Simulation summary

* tetrataenite (FeNi), at 1.5 GPa: SCAN electronic DOS in a window of about ±0.2 eV centered on the Fermi energy 0.618 states/eV per atom, mean magnitude of the group velocity on the Fermi surface 5.002 10⁵ m/s, spin polarisation in the vicinity of the Fermi level -51.47 %, largest single-site spin moment (m_max) 2.889 Bohr magnetons; vs experimental value: FeNi (alloy, Fm-3m) at ambient pressure: ordered moment 2.6 μB (for Fe, neutron diffuse scattering)
* RbAu in Pm-3m: HSE06+D3(BJ) theoretical minimum direct band gap 1.672 eV
* KAuO2 in Cmcm: HSE06@PBE theoretical band gap 3.37 eV
* β-TaNO in P21/c, +0.8% biaxial strain in the (010) plane: PET-OMat-S (machine-learned potential) energy relative to the unstrained structure 1.923 meV atom⁻¹, average in-plane stress (σ_xx + σ_yy)/2 (tensile > 0) 3.525 GPa
* HfTiSe4 in Cmmm, +1.5% [100] uniaxial strain: r2SCAN meta-GGA length of lattice vector a 8.966 angstrom, unit cell dimension b 8.934 angstrom, unit-cell edge length c 3.685 angstrom, theoretical density 6.101 g/cc, ⟨d_NN⟩ 2.559 angstrom, minimum first-shell distance around Hf 2.592 angstrom
* Al3P2As in I-4m2: GFN1-xTB (tight binding) softest optical mode frequency at q = 0 (negative if unstable) 82.00 cm-1
* BaSrMn2O6 in P-6m2, magnetic moments reversed on every other (0001) plane: PBEsol+U (remark: doubtful: it includes the strain energy of another functional's geometry) total energy relative to the ferromagnetically initialized calculation -100.1 meV per Mn atom
* ZnInPS in R3m: DFT (PBEsol) E_form -0.44 eV per atom
* InGa3O6 in R3, -0.75% uniaxial strain along [0001]: DFT (PBEsol) length of lattice vector a 5.145 angstrom, unit-cell edge length c 13.60 angstrom, theoretical density 6.713 g/cc, ⟨d_NN⟩ 1.955 angstrom, minimum first-shell distance around O 1.928 angstrom, largest O–ligand distance in the first coordination shell 2.265 angstrom
* HfSn3O8 in Pmmm: DFT (PBE) hole effective mass m_h* harmonically averaged over directions 1.610 m_0
* rutile NbO2 in P4_2/mnm, at 12 GPa: PET-OMat-S (machine-learned potential) cell volume per atom 11.7 Å3/atom; vs experimental value: NbO2 (I41/a) at ambient pressure: volume 11.59 Å³/atom (diffraction)
* MnBi2S4, sheet: DFT (PBEsol) largest single-site spin moment (m_max) 4.256 Bohr magnetons
* Hf2ZrTiN4Br4, sheet, under an in-plane biaxial strain of +1.5%: DFT-LDA (remark: doubtful) electron affinity 5.41 eV
* GeSi2O6 in C222, fixed SnSi2O6 cell: DFT (PBE) effective mass of electrons 0.51 m_0
* CsO in Immm, at 4 GPa: DFT (PBE) length of lattice vector a 4.155 angstrom, unit cell dimension b 6.274 angstrom, unit-cell edge length c 7.389 angstrom, theoretical density 5.135 g/cc, ⟨d_NN⟩ 2.200 angstrom, minimum first-shell distance around Cs 2.892 angstrom; vs experimental value: CsO (Immm) at ambient pressure: density 4.74 g/cm³ (powder, X-ray density); CsO (Immm): a = 4.322, b = 6.43, c = 7.517 Å (diffraction, on the paper's own axes)
* Ca3CdF8 in Cmmm: DFT (PBE) largest Ca–ligand distance in the first coordination shell 2.389 angstrom
* Ga2Al3P3As2 in R3m, +0.75% uniaxial strain along [0001]: MACE-MPA-0 (machine-learned potential) energy relative to the unstrained structure 0.506 meV atom⁻¹, applied uniaxial stress (σ > 0 for tension) 0.998 GPa
* TiVC2 in R-3m, -2% (11-20) biaxial strain: r2SCAN meta-GGA theoretical band gap 0.00 eV
* Cd2STe in P-4m2, +1.5% (110) biaxial strain: r2SCAN meta-GGA cell volume per atom 30.4 Å3/atom
* Ca2TiSnO6 in P4/mmm: PBE0 theoretical minimum direct band gap 4.726 eV
* TaW2MoS8 in P-6m2: DFT-LDA (remark: doubtful: it includes the strain energy of another functional's geometry) E_form -1.14 eV per atom
* CdI2-type MgBr2 in P-3m1, +1% biaxial strain in the (0001) plane: DFT-LDA theoretical band gap 4.00 eV; vs experimental value: unstrained MgBr2 (P-3m1): band gap 8.2 eV
* Cd3Hg3Zn2Se8 in Cmm2, +2.4% (001) biaxial strain: Stillinger-Weber (force field) (remark: without LO-TO splitting) top zone-centre optical mode 291 cm-1
* AuInSe2 in P3m1: MACE-MPA-0 (machine-learned potential) E_form -0.28 eV per atom